Computed values

- tetragonal Cd5OTe4 [I-4m2]: AK13 computed band gap 1.4 eV
- In2Ga3N5 [R3m], +1% uniaxial strain along [11-20]: GFN1-xTB (tight binding) energy relative to the unstrained structure 0.484 meV per atom, uniaxial stress (tension positive) 1.090 GPa
- In2SbAs [P-6m2], at 1 GPa: r2SCAN-L computed band gap 0.0 eV; vs observed: InAs0.50Sb0.50 (alloy, zinc blende, F-43m): band gap 0.11 eV (film, 5 K, magneto-infrared transmission)
- rhombohedral In2CdSiO6 [R3], +3% uniaxial strain along [0001]: GW (G0W0@r2SCAN) computed band gap 2.7 eV
- orthorhombic V2MgO5 [Cmcm], at 3 GPa: PBEsol cell volume per atom 12 Å³ per atom
- rhombohedral Ga2Co4MnV [R-3m], R-3m order with 50% unlike pairs: PET-OMat-S (machine-learned potential) θD^el 449.2 K
- trigonal MnHgSeTe [P3m1]: SOGGA computed band gap 0.0 eV
- orthorhombic MoCr4Hf2Ta [Pmmm]: MACE-MPA-0 (machine-learned potential) isotropic shear modulus μ (Hill approximation) 57.92 GPa, Hill Young's modulus EH 153.8 GPa, isotropic Poisson ratio (VRH) 0.327, aggregate compressional wave velocity VP 4.467 km/s, shear sound speed (polycrystalline) 2.264 km/s, θD^el 303.2 K
- trigonal InSeBr [P3m1]: HSE06+D3 computed band gap 2.6 eV
- ZrTi2SnSe8 [P2]: MGGAC computed band gap 0.2 eV
- monoclinic Pd2CrO6 [C2/m], spins ferromagnetic: TASK computed band gap 0.0 eV
- triclinic C9H7As3 [P-1], at 1 GPa: CAM-B3LYP computed band gap 3.9 eV